Computed values

AgScS2 [Cmmm, No. 65]
functional: r2SCAN
formation energy from the elements: -1.33 eV per atom

Sr2Tl5In [Amm2, No. 38]
functional: r2SCAN
crystallographic density Dx: 9.04 g/cm3
E_hull (compound itself excluded from the hull): 32 meV per atom
cohesive energy: 2.39 eV per atom
DOS at the Fermi level: 0.54 per eV per atom

Bi2Sb2Se3 [R-3m, No. 166], temperature: 300
functional: r2SCAN
undoped Seebeck coefficient at 300 K on which both scattering models agree: -15 uV/K

beta-indium monoselenide
functional: r2SCAN+rVV10
computed bandgap energy: 0.85 eV
observed: band gap 1.34 eV (as the energy of the lowest free exciton, at 17 K, by optical absorption, on a single crystal)

KInO2 [R-3m, No. 166]
functional: r2SCAN
εs: 9.7

NiAs-type titanium monoantimonide [P63/mmc, No. 194]
functional: PBEsol
phonon-limited resistivity along the most conductive direction at 300 K: 25.16 uOhm cm
maximum-to-minimum directional resistivity ratio: 3.80
electron-phonon resistivity at 77 K in the Ziman approximation: 8.33 uOhm cm
temperature coefficient of the phonon-limited resistivity at 300 K: 0.361 % per K
Drude relaxation time at 300 K: 12.5 fs
Drude plasma frequency ωp from PBEsol: 2.81 eV

Na3TiOF5 [P21, No. 4]
functional: r2SCAN, of the electrons alone, at long wavelengths
refr. index: 1.480
Δn: 0.057

Zr3Ge [Pm-3n, No. 223]
functional: PBEsol
V/N: 19.8 Å3/atom

scheelite-type CaZnF4
functional: vdW-DF3-opt2
crystallographic density Dx: 3.92 g/cm3
E_hull (compound itself excluded from the hull): 6 meV per atom

CaSbS2I [C2/m, No. 12]
functional: r2SCAN, of the electrons alone
Δn: 0.471
refr. index: 2.547

hexagonal tungsten trioxide [P6/mmm, No. 191]
functional: r2SCAN+U
computed smallest direct band-gap energy Eg,dir: 1.98 eV
observed: WO3 (P21/c): smallest direct gap 3.5 eV (direct optical gap, photoelectrochemical)

YIrP [P-6m2, No. 187]
functional: r2SCAN, from the optical spectrum
free-carrier plasma energy: 5.16 eV

α-sodium metavanadate [C2/c, No. 15]
functional: r2SCAN, of the electrons alone, at long wavelengths
refr. index: 1.779
Δn: 0.211
observed: NaVO3 (β, metamunirite, Pnma): refractive index 1.78 (at 589 nm, least principal value)

Hg6(PF6)Te4F3 [P3m1, No. 156]
functional: r2SCAN with independent particles and HSE06's gap, at long wavelengths
Δn(ω→0) in the IPA: 0.004
n(0) (IPA): 2.25

RbKPdTe2 [Imm2, No. 44]
functional: r2SCAN+rVV10
εs: 9.3

LaCd2SbO6 [R3, No. 146]
functional: PBE0
computed smallest direct band-gap energy Eg,dir: 4.04 eV
crystallographic density Dx: 7.15 g/cm3